formula  space group  case  measured  theory  remark  result
ZrNi6Si4  P-6m2  Ge substituting for Si (6-fold site), 12.5% Ge  -  MGGAC  doubtful: the average over energy may be far from the value at the Fermi level itself, and can even change the other way  density of states within about 0.4 eV of the Fermi level 0.485 states/eV per atom
TiSe₂  P6₃/mmc  atomically thin sheet, thickness of 2 layers  TiSe2 (normal phase, 2 trilayers, P-3m1): band gap = 0.05 eV (few layers, film, 2 layers, 300 K, ARPES lineshape fitting)  HSE06+D3(BJ)  -  calculated band gap 0.00 eV
MnCoTe₂  P4̄m2  atomically thin sheet, thickness of 2 layers  -  rVV10  doubtful  mean distance to the nearest neighbour 2.592 Å; height between the outermost atoms 9.764 Å; mean spacing of the layers 6.322 Å
Ni₉ZnSi₂  P4/mmm  neutral nickel on the silicon site, simulation box of 48 atoms  -  DFT (r2SCAN)  -  mean outward shift of the defect site's first shell of neighbours 0.016 Å; largest shift of a host atom 0.027 Å
CsCd₂BO₃Cl₂  R32  -  -  mBEEF  -  formation energy -1.93 eV per atom
Rb2MnCl4  I4/mmm  Br substituting for Cl (next to 1 Mn), 1 in 16  -  hybrid DFT (HSE06)  -  substitution energy 0.33 eV
Ta₃VW₂  P4/mmm  (110) slab, thickness t = 6.8 Å  -  DFT (r2SCAN)  -  surface energy 2.93 J/m²
Fe₂NiAs  I4/mmm  (100) slab, thickness t = 3.5 Å  -  hybrid DFT (HSE06)  -  work function 4.14 eV
Sc5Ga3  C2/m  Y substituting for Sc (site 3 of 4), 1 in 20  -  hybrid DFT (HSE06)  -  substitution energy 0.00 eV
L10 MnAl  -  -  MnAl (τ, P4/mmm): ordered moment = 1.94 μB (for Mn)  r²SCAN+rVV10  -  density of states within about 0.4 eV of the Fermi level 0.522 states/eV per atom; spin polarisation near the Fermi level -40.82 %; largest spin moment on one atom 2.850 μB
In₂Ga₂Se₃Te  -  neutral selenium vacancy (site 2 of 3) in a sheet, 32-atom supercell, referenced to the pure elements  -  vdW-DF2  doubtful: it includes the strain energy of another functional's geometry  formation energy 1.23 eV
CdSbO3  R3  Ga substituting for Cd (site 1 of 2), 1 in 8  -  WC  -  calculated widest gap near the Fermi level 0.899 eV; calculated gap between filled and empty levels 0.000 eV
InGa5N5As  Cm  Si substituting for Ga (site 2 of 5), 1 in 15  -  DFT (PBEsol)  -  substitution energy -0.04 eV
Mg₂Y₂AgAu₃  I4mm  -  -  DFT (r2SCAN)  -  formation energy -0.64 eV per atom
VFe₄AlSi₂  R3̄m  (112̄0) slab, thickness t = 9.8 Å  -  DFT (r2SCAN)  -  mean distance to the nearest neighbour 2.360 Å; distance between the film's outermost nuclei 8.131 Å; shortest distance between two atoms 2.307 Å
B₆P₅N  P6̄2m  -  -  DFT-LDA  -  calculated band gap 0.34 eV
HgZn₃Se₂Te₂  P3m1  -  -  hybrid DFT (HSE06)  -  calculated widest gap near the Fermi level 0.526 eV; calculated gap between filled and empty levels 0.526 eV
MgYCoCu₃  R3m  -  -  DFT (r2SCAN)  -  density 6.760 g/cm³; mean distance to the nearest neighbour 2.627 Å; lattice constant a 4.985 Å; lattice constant c 12.43 Å; mean distance from Cu to its 6 nearest neighbours 2.502 Å; mean distance from Co to its 6 nearest neighbours 2.522 Å
In₃Se₂S₂  C2/m  (110) slab, thickness t = 7.4 Å  -  PBEsol+D3(BJ)  doubtful: it includes the strain energy of another functional's geometry  surface energy 0.79 J/m²
K2O  P42/mnm  -  -  evGW@r²SCAN  -  calculated band gap 2.41 eV
Ti5Pt5Ge3Si2  R3m  -  -  PBEsol+DMFT  -  largest lasting moment of a d shell in the paramagnet 0.067 μB; largest instantaneous moment of a d shell 1.563 μB
CsMnBr₃  P6₃/mmc  -  C33 = 39.3 GPa (single crystal, 298 K, ultrasonic phase comparison)  DFT (r2SCAN)  not the ground state  shear modulus (Hill average) 6.13 GPa; Young's modulus (Hill average) 16.18 GPa; elastic constant C11 27.14 GPa; elastic constant C12 9.21 GPa; elastic constant C13 5.37 GPa; elastic constant C33 41.85 GPa
BaAg5Zn2  Immm  (010) surface, 11.4 Å film  -  DFT (PBEsol)  doubtful  density of states within about 0.2 eV of the Fermi level 0.389 states/eV per atom
Ba₃Sc₂BiO₉  P3̄m1  calcium at the barium position (site 2 of 2), 1 of 6 replaced  -  mBEEF  doubtful: it includes the strain energy of another functional's geometry  substitution energy 0.54 eV
Pt₂B  P6₃/mmc  titanium at the platinum position, 1 of 16 replaced  -  LAK  doubtful: it includes the strain energy of another functional's geometry  substitution energy -1.53 eV
Ga₄NAs₂Sb  I4̄2m  (100) slab, thickness t = 5.5 Å  -  DFT (PBEsol)  -  surface energy 0.82 J/m²
TiHfCN  Pmm2  neutral Ti-on-Hf antisite (next to 2 C and 4 N), 32-atom cell, from the pure elements  -  TM  doubtful: it includes the strain energy of another functional's geometry  formation energy 0.42 eV
Be₃CuSe₂Te₂  C2  -  -  PET-MAD-S 1.6 (machine-learned potential)  -  shear modulus (Hill average) 30.59 GPa; Young's modulus (Hill average) 78.57 GPa; highest zone-centre vibration of the computed cell 511.3 cm⁻¹; energy of mixing from Be2SeTe and Cu2SeTe in the I-42d structure 33.69 meV/atom; Poisson's ratio (Hill average) 0.284; longitudinal speed of sound in a polycrystal 4.459 km/s
CuB₂C₈N₈  -  atomically thin sheet  -  DFT (r2SCAN)  -  ionization potential 9.04 eV
CuTi4InSe8  I-4m2  neutral Se vacancy (next to 1 Cu and 3 Ti), 28-atom cell  -  DFT (PBEsol)  -  density of states within about 0.4 eV of the Fermi level 0.586 states/eV per atom; spin polarisation near the Fermi level 22.63 %; net spin moment of the cell 4.016 μB; largest spin moment on one atom 0.541 μB
Y₃O₄Br  Cmcm  sulfur at the bromine position, 1 of 4 replaced  -  hybrid DFT (HSE06)  -  lattice constant a 4.054 Å; lattice constant b 11.67 Å; lattice constant c 11.59 Å; mean distance from the doped site to its 24 nearest neighbours 3.593 Å; change in volume per atom -0.415 %
BaFe₂Al₉  P6/mmm  -  -  hybrid DFT (HSE06)  -  density of states within about 0.4 eV of the Fermi level 0.471 states/eV per atom